{"compound": "ZrNbSi", "space_group": "P-62m", "method": "r²SCAN", "ρ_calc [g/cm^3]": 6.50, "E_compound − E_competing phases [meV atom⁻¹]": 101, "cohesive energy [eV atom⁻¹]": 6.31, "D(E_F) [per eV per atom]": 0.96}
{"compound": "YCuS2", "space_group": "P212121, orthorhombic", "method": "HSE06", "calculated direct band gap [eV]": 2.11, "ρ_calc [g/cm^3]": 4.44, "E_compound − E_competing phases [meV atom⁻¹]": 44}
{"compound": "Ba2BiNbO6", "space_group": "R3, rhombohedral", "method": "PBE", "ρ_calc [g/cm^3]": 6.90, "E_compound − E_competing phases [meV atom⁻¹]": 25, "cohesive energy [eV atom⁻¹]": 5.67}
{"compound": "cadmium metaborate", "space_group": "C2/c, monoclinic", "method": "r²SCAN", "bulk elastic modulus [GPa]": 88}
{"compound": "CuGaF6", "space_group": "P42nm, tetragonal", "method": "r²SCAN", "formation enthalpy [eV atom⁻¹]": -2.24}
{"compound": "Ti3VNi3", "space_group": "P-6m2, hexagonal", "method": "r²SCAN", "site magnetic moment (max.) [μB]": 1.72, "μ_0M_s [T]": 0.00, "absolute spin polarisation at the Fermi level [%]": 0.0, "energy by which FM order is favored over the best competing order [meV per magnetic atom]": -93}
{"compound": "Lu2MgSe4", "space_group": "C2/m, monoclinic", "method": "r2SCAN+rVV10", "G-modulus [GPa]": 35.6, "Young's modulus E [GPa]": 87.4}
{"compound": "CsCdBr3", "space_group": "Imma", "system": "gap: HSE06, wavelength: 589, thickness: 500", "method": "an independent-particle absorption spectrum (r2SCAN+rVV10, shifted to HSE06's gap)", "calculated absorption onset relative to the band gap [eV]": 0.43, "refractive index at a wavelength of 589 nm": 2.04, "optical anisotropy Δn (589 nm)": 0.000, "expt.": "CsCdBr3 (P63/mmc): refractive index = 1.76 (at 1000 nm, quoted in a review table)"}
{"compound": "strontium selenogallate", "space_group": "I-4, tetragonal", "method": "rev-vdW-DF2", "mean atomic volume [Å^3/atom]": 27.4}
{"compound": "KLiPbCl6", "space_group": "R3, rhombohedral", "method": "r2SCAN+rVV10", "mass of Cl2 liberated in step 1 per unit mass of starting material [%]": 7.6}
{"compound": "MgV3O4", "space_group": "I4/mmm, tetragonal", "method": "r2SCAN+U", "site magnetic moment (max.) [μB]": 2.19, "μ_0M_s [T]": 0.00, "energy by which FM order is favored over the best competing order [meV per magnetic atom]": -272.6}
{"compound": "MgZrSb", "space_group": "P4/nmm, tetragonal", "method": "PBE", "calculated band gap E_g [eV]": 0.00}
{"compound": "Mn3Ir2Au", "space_group": "P4/mmm", "method": "r²SCAN", "ρ_calc [g/cm^3]": 14.24, "cohesive energy [eV atom⁻¹]": 4.99, "D(E_F) [per eV per atom]": 0.414}
{"compound": "LiBiO2", "space_group": "P4mm, tetragonal", "method": "HSE06", "calculated band gap E_g [eV]": 2.31}
{"compound": "PbBe3O4", "space_group": "P-62c, hexagonal", "method": "HSE06", "calculated direct band gap [eV]": 4.48}
{"compound": "K4Cu4AlF15", "space_group": "Pm", "method": "r²SCAN", "net magnetization [Bohr magnetons per atom]": 0.00}